DFT results

Experimentally, unstrained BAs (zinc blende, F-43m) has a highest zone-centre phonon of 698 cm⁻¹ (single crystal, 294 K, Raman spectroscopy). According to GGA-PBEsol, wurtzite BAs (P63mc, hexagonal) ((10-10)-plane biaxial strain: -0.5%) (remark: without LO-TO splitting) has a highest zone-center phonon frequency of 711 cm⁻¹. According to r2SCAN+D3(BJ)-ATM, Al3CuTi2 (R-3m, rhombohedral) has a density of states within about 0.4 eV of the Fermi level of 0.510 states/eV per atom, a spin polarisation near the Fermi level of -32.73 % and a largest spin moment on one atom of 0.796 μB. At the DD-r2SCANH level, ZnMg3O4 (Cmmm, orthorhombic) (pressure: 8 GPa) shows a calculated smallest direct gap of 7.323 eV. At the HSE level, Ru6TiTa (P4/mmm, tetragonal) shows a volume of 14.0 Å³ per atom. According to SG4, KRbO6 (C2/m, monoclinic) has a volume of 17.7 Å³ per atom. At the GGA-PBEsol level, Zn2Mg5O7 (I4/mmm, tetragonal) (pressure: 5 GPa) shows a volume of 9.2 Å³ per atom. At the PET-OMat-S (machine-learned potential) level, ZrPd5As (P4/mmm) shows an elastic constant C44 of 53.96 GPa, a Poisson's ratio (Hill average) of 0.353, a longitudinal speed of sound in a polycrystal of 4.581 km/s, a transverse speed of sound in a polycrystal of 2.185 km/s and an elastic Debye temperature of 286.2 K. At the PBEsol+D3(BJ) level, BaKP (F-43m, cubic) shows a formation energy of -0.72 eV per atom. At the r²SCAN level, Ni5PdCu2 (I4/mmm) shows a formation energy of 0.06 eV per atom. At the SevenNet-l3i5 (machine-learned potential) level, Cu4CdZnO6 (Pmm2, orthorhombic) shows a lowest optical phonon at the zone centre (negative if imaginary) of 63.26 cm⁻¹. At the HSEsol level, MgCaK2P2 (P-4m2, tetragonal) shows a calculated smallest direct gap of 2.325 eV. At the GGA-PBEsol level, CdAg2GeSeTe3 (Cm, monoclinic) shows a shear modulus (Hill average) of 14.36 GPa, a Young's modulus (Hill average) of 39.08 GPa, a Poisson's ratio (Hill average) of 0.361, a longitudinal speed of sound in a polycrystal of 3.309 km/s, a transverse speed of sound in a polycrystal of 1.544 km/s and an elastic Debye temperature of 167.1 K. According to SG4, KCsS (P42/mmc, tetragonal) has a static dielectric constant of 8.7. According to r²SCAN, SnCu3Ca2 (R-3m, rhombohedral) (constrained to the Ca2Pt3Sn lattice) (remark: doubtful) has a resistivity from phonons at 300 K (in the basal plane) of 31.68 μΩ cm, a resistivity from phonons at 300 K (along c) of 21.27 μΩ cm, an electron-phonon coupling constant λ of 0.502 and an electrons' mean free path at 300 K of 6.269 nm. As measured, MgO2 (Pa-3) has a formation enthalpy of -148.9 kcal/mol, or -2.152 eV/atom (298 K). According to r²SCAN, MgO2 (Cmcm, orthorhombic) has a formation energy of -1.60 eV per atom. According to optB86b-vdW, Al2MnV (F-43m, cubic) (-2% [110] uniaxial strain) has an energy relative to the unstrained cell of 2.594 meV/atom and a uniaxial stress, positive in tension of -3.178 GPa.